Simulation summary

Calculations on trigonal Zr10Sn7 (P-31m) with DFT (PBEsol) yield an electronic density of states near the Fermi level (within about 0.4 eV) of 0.658 states/eV per atom.

With GLLB-SC, we obtain for an isolated sheet of SnSSe (uniaxial strain of -1.2% parallel to the shortest primitive vector) a m_h* (harmonic average over directions) of 0.413 m0.

As measured, FeAs (MnP type, Pnma) at ambient pressure has an ordered moment of 0.5 μB (for Fe, double-helical magnetic order). Calculations on MnP-type FeAs (Pnma) (at 20 GPa) with DFT (r2SCAN) yield a largest local spin magnetic moment μ_spin of 1.403 Bohr magnetons.

With DFT (PBEsol), we obtain for trigonal CuAl5 (P-3m1) (uniaxial strain ε = -3% along [0001]) a lowest zone-centre optic mode frequency (negative when imaginary) of 30.06 cm⁻¹.

With DFT (PBEsol), we obtain for tetragonal ordered Zn2Sn0.5Si0.5O4 (I-4) ((110) in-plane biaxial strain of -1.5%) a mean atomic volume of 12.1 Å³/atom.

With LDA (VWN), we obtain for monoclinic TiPtS4 (P2/m) (keeping the CrPtS4 lattice) (remark: doubtful) an electronic density of states near the Fermi level (within about 0.2 eV) of 0.241 states/eV per atom.

With PET-OMat-S (machine-learned potential), we obtain for Ta4CN (P-3) a Hill-averaged shear modulus G_H of 121.2 GPa, an E_VRH of 316.8 GPa and an energy relative to the P31m ordering of -10.10 meV/atom.

When unstrained Si3N4 (P31c) is measured, the optical gap is 5.6 eV (powder, diffuse reflectance edge). Calculations on α-Si3N4 (P31c) (-1.5% uniaxial strain along [0001], other dimensions held) with HSE06@PBE yield a theoretical lowest direct band-gap energy E_dir of 6.046 eV.

Calculations on rock-salt InN (Fm-3m) with PBE+D3 (remark: doubtful) yield an electronic density of states near the Fermi level (within about 0.2 eV) of 0.011 states/eV per atom.

With DFT (r2SCAN), we obtain for trigonal ordered ZnSe0.5S0.5 (P3m1) a mean atomic volume of 21.1 Å³/atom.

With r2SCAN+D4, we obtain for B3 BeTe a mean atomic volume of 22.4 Å³/atom.

Calculations on tetragonal Mg2ZnO3 (I4/mmm) ((001) in-plane biaxial strain of +1.5%) with DFT (LDA) yield a mean atomic volume of 9.5 Å³/atom.